Crystal	Space group	Case	Functional	Mean atomic volume [Å³ per atom]	experiment
Ba2ZrTiO6	P4/mmm	ε_biax = +1.5% in the (110) plane	DFT (PBE)	14.4	-
ordered YMg1.5Cd2.5	Amm2	-	vdW-DF-C09	23.7	-
In4PAs3	I-42m	-	GFN1-xTB (tight binding)	27.7	-
Ga3AlN3P	P3m1	-	DFT-LDA	13.0	-
NbAsP	Cm	at a pressure of 4 GPa	DFT (PBEsol)	16.2	-
Ba2HfTiSe6	P-3m1	-	SevenNet-l3i5 (machine-learned potential)	28.0	-
2H-WSe2	P6_3/mmc	-	DFT-LDA	19.5	volume 20.26 Å³/atom (diffraction)
CuGaSTe	I2_12_12_1	ε_biax = -0.8% in the (010) plane	DFT (PBE)	23.3	-
CuLaNb2O7	I-4m2	-	SevenNet-l3i5 (machine-learned potential)	13.7	-
InGa3Te4	P3m1	-	PBE+D3(BJ)	31.0	-
wurtzite AlSb	-	ε_biax = +2% in the (10-10) plane	DFT (PBE)	31.1	unstrained AlSb (F-43m): volume 28.86 Å³/atom (diffraction)
delafossite AgInO2	R-3m	ε_biax = -3.6% in the (10-10) plane	DFT (PBEsol)	14.1	unstrained AgInO2 (R-3m): volume 14.63 Å³/atom (diffraction)